Compound & Symmetry & System & Method & Theoretical largest gap near E$_{F}$ [eV] & Theoretical electronic gap between occupied and empty levels [eV] & measured \\
\hline
LiF & Fm-3m & - & HSE06@PBE & 11.55 & 11.55 & band gap = 13.7 eV (rock salt, mostly low-temperature values) \\
Zn$_{2}$HfSnO$_{6}$ & R3 & point defect Sb$_\text{Sn}$, substituted fraction x = 1/4 & PBE & 1.883 & 0.000 & - \\
LaSi$_{2}$TaO$_{8}$ & I$\bar{4}$m2 & - & PBE & 2.974 & 2.974 & - \\
Hf$_{2}$ZrTiO$_{8}$ & C222 & point defect S$_\text{O}$ (next to 1 Hf, 1 Ti and 1 Zr), substituted fraction x = 1/32 & HSE06 & 3.685 & 3.685 & - \\
Ba$_{3}$ZrTi$_{2}$O$_{9}$ & Amm2 & point defect Zr$_\text{Ti}^{0}$, calculated in a cell of 30 atoms & HSE06 & 3.936 & 3.936 & - \\
Mg2AlInP2O10 & P21 & - & AM05 & 3.925 & 3.925 & - \\
GaAl$_{5}$P$_{3}$As$_{3}$ & P3m1 & point defect Zn$_\text{Al}$ (site 3 of 5), substituted fraction x = 1/20 & HSE06+D3(BJ) & 1.659 & 0.000 & - \\
rhombohedral KNbO$_{3}$ & - & point defect V$_\text{K}^{0}$, calculated in a cell of 35 atoms & PBE & 2.427 & 0.000 & - \\
BiSbTe$_{3}$ & - & point defect Bi$_\text{Sb}^{0}$ in a sheet, calculated in a cell of 20 atoms & HSE06@PBE & 1.242 & 1.242 & - \\
SnGeSi$_{4}$N$_{8}$ & Pm & point defect Sn$_\text{Si}^{0}$ (site 3 of 4), calculated in a cell of 28 atoms & HSE06@PBE & 3.925 & 3.925 & - \\
InBr & Cmcm & - & r2SCAN & 1.280 & 1.280 & band gap = 2.13 eV (an indirect exciton gap, at 2 K, by wavelength-modulated absorption, on a single crystal) \\
K$_{4}$Ta$_{2}$Sb$_{2}$O$_{11}$N & Pm & long dopant–dopant distance & PBEsol & 1.651 & 0.000 & - \\